Calculated properties

Task: estimate the PBE result for filled skutterudite LaOs4Sb12 (pressurized to 6 GPa).
Answer: volume 23.4 Å³/atom

Task: estimate the PET-OMat-S (machine-learned potential) result for MnFePd3Ni3 [P-4m2] (-1.6% (100) biaxial strain).
Answer: volume 12.9 Å³/atom

Q: What does rev-vdW-DF2 give for Ir3Pb [Pm-3m]?
A: The formation energy is 0.68 eV/atom.

Task: estimate the PBE0 result for ScGe2SbTe5 [P3m1] (+1% uniaxial strain along [11-20]).
Answer: calculated smallest direct gap 1.238 eV

Task: estimate the PBEsol result for Fe2Pt3Co3 [P4mm].
Answer: magnetic moment 1.45 μB/atom

Task: estimate the PBE result for rock-salt CsBr [Fm-3m] (at 2 GPa).
Answer: static dielectric constant 4.9
In experiments on CsBr (Pm-3m) at ambient pressure, the static permittivity is 6.67.

Q: What does PBEsol give for Mo2N [P-31m]?
A: The formation energy is -0.45 eV/atom.
When Mo2N (phase not stated) is measured, the formation enthalpy is -19.5 kcal/mol, or -0.282 eV/atom (298.15 K, combustion calorimetry).

Task: estimate the PBE0@PBE result for Pb2SSe [R-3m].
Answer: calculated band gap 1.09 eV
Experiment gives PbS0.5Se0.5 (alloy, Fm-3m) a band gap of 0.33 eV (300 K).

Q: What does PBE give for epsilon-FeSi (biaxially strained by +1% in the (111) plane, cell otherwise fixed)?
A: The energy relative to the unstrained cell is 3.445 meV/atom and the mean in-plane stress, positive in tension is 5.027 GPa.

Q: What does PBE give for BiRuO3 [Pm-3m]?
A: The magnetic moment is 0.19 μB/atom.

Task: estimate the MEAM (force field) result for PtNi2 [I4/mmm] (-1.6% uniaxial strain along [110]).
Answer: energy relative to the unstrained cell 0.790 meV/atom and uniaxial stress, positive in tension -1.269 GPa

Task: estimate the PBE+D3(BJ) result for NbW3S8 [Pmm2].
Answer: lattice constant a 3.189 Å, lattice constant b 11.98 Å, lattice constant c 5.532 Å, density 7.078 g/cm³, mean distance to the nearest neighbour 2.413 Å and shortest distance from S to its first shell of neighbours 2.404 Å

Q: What does Stillinger-Weber (force field) give for CdZnS2 [P3m1]?
A: The volume is 22.2 Å³/atom.

Task: estimate the vdW-DF-C09 result for Ga2AlSbAs2 [P3m1] (remark: without LO-TO splitting).
Answer: highest zone-center phonon 364 cm-1

Task: estimate the PBE result for VMoCrNi9 [R3m].
Answer: formation energy -0.08 eV/atom

Q: What does r2SCAN give for Si7Ge [P-43m] (using the SnSi7 cell parameters)?
A: The bulk modulus is 71 GPa.